DFT results

LDA run on tetragonal Cl5Na2Tl (space group I4mm, no. 107) finished: lowest ω_opt(Γ) (< 0 if imaginary) = -53.16 cm⁻¹
HSE06 run on trigonal CdSb4Te7 (space group P-3m1, no. 164) finished: calculated energy gap = 0.46 eV
PBEsol+D3(BJ)+SOC run on CaInSn (space group P63/mmc), at 1.5 GPa finished: average DOS within approximately ±0.2 eV of the Fermi level = 0.351 states/eV per atom
MGGAC run on Zr8SiC3 (space group R-3m), at 4 GPa finished: average DOS within approximately ±0.4 eV of the Fermi level = 0.485 states/eV per atom
TPSSh run on orthorhombic HgMg5STe5 (space group Pmm2, no. 25) finished: calculated energy gap = 2.08 eV
PBEsol run on tetragonal Bi2O2Se (space group I4/mmm, no. 139), -2.4% uniaxial deformation along [100], cell otherwise fixed finished: calculated energy gap = 0.46 eV
r2SCAN run on thoreaulite (O6SnTa2), (010) plane strained biaxially by -4.5%, remaining dimensions unchanged finished: calculated energy gap = 2.04 eV
HSE06 run on monoclinic CuNi3Rh3 (space group Cm, no. 8) finished: magnetic moment = 0.63 μ_B/atom
r2SCAN run on rhombohedral Al8CoMo2Pt (space group R3, no. 146), -3% isotropic strain within the (10-10) plane finished: average DOS within approximately ±0.4 eV of the Fermi level = 0.321 states/eV per atom, mean in-plane normal stress in the tension-positive convention = -9.527 GPa
r2SCAN run on monoclinic La2O5Si (space group C2/c, no. 15), -1.5% isotropic strain within the (001) plane finished: static ε_r = 14.1
SG4 run on tetragonal PbSe5Sn4 (space group I4/m, no. 87), -1.2% [100] uniaxial strain finished: energy relative to the unstrained structure = 1.149 meV atom⁻¹, uniaxial stress (tension positive) = -1.139 GPa
HSE06 run on tetragonal Ni3Pt5Si4 (space group I-42m, no. 121), I-42m-type order, 58% pairs of dissimilar atoms finished: calculated energy gap = 0.00 eV
r2SCAN run on orthorhombic AuCuIn (space group Imma, no. 74) finished: ρ_calc = 10.84 g/cm^3, ⟨d_NN⟩ = 2.671 Å, lattice parameter a = 5.569 Å, lattice parameter b = 6.820 Å, c = 6.054 Å, mean Cu-site bond distance (CN = 10) = 2.694 Å
PBEsol run on MnCo4Te6 (space group R-3), -2% biaxial strain in the (0001) plane (remark: not the ground state) finished: magnetic moment = 0.29 μ_B/atom
PBEsol run on hexagonal Mo2Ru3W (space group P-6m2, no. 187) finished: atomic volume = 14.4 Å³ per atom
rVV10 run on VBr3 (space group C2/m), on the lattice of VCl3 finished: magnetic moment = 0.50 μ_B/atom
rVV10 run on C2H2N6O4 (space group P21/c), at 1.5 GPa finished: lowest ω_opt(Γ) (< 0 if imaginary) = 44.90 cm⁻¹
optPBE-vdW run on tetragonal Fe2Ge2U (space group I4/mmm, no. 139), +1% [001] uniaxial strain finished: magnetic moment = 0.20 μ_B/atom
MGGAC run on hexagonal CTaTi2 (space group P63/mmc, no. 194), P = 20 GPa finished: calculated energy gap = 0.00 eV
WC run on hexagonal GdSiZn (space group P-6m2, no. 187) finished: average DOS within approximately ±0.2 eV of the Fermi level = 0.473 states/eV per atom, average band velocity magnitude at E_F = 4.658 10⁵ m/s, spin polarization near the Fermi level = -21.24 %, maximum site-projected spin moment = 7.033 Bohr magnetons
r²SCAN+rVV10 run on W2CrTe4Se2 (space group P3m1) finished: ρ_calc = 8.096 g/cm^3, ⟨d_NN⟩ = 2.656 Å, lattice parameter a = 3.512 Å, c = 20.89 Å, mean Te-site bond distance (CN = 3) = 2.721 Å
HSE06 run on tetragonal AsCa2PPbSn (space group P4mm, no. 99), +3% isotropic strain within the (001) plane finished: atomic volume = 28.7 Å³ per atom
r2SCAN run on monoclinic In4LiMgSr6 (space group C2/m, no. 12), -1.5% uniaxial deformation along [100], cell otherwise fixed finished: ⟨d_NN⟩ = 3.480 Å, minimum first-shell distance around In = 3.454 Å, maximum first-shell bond length around indium = 3.575 Å
EAM (force field) run on cubic Al3Ta (space group Fm-3m, no. 225) finished: atomic volume = 18.2 Å³ per atom; vs experiment: Al3Ta (I4/mmm): volume = 15.75 Å³/atom (293 K, diffraction)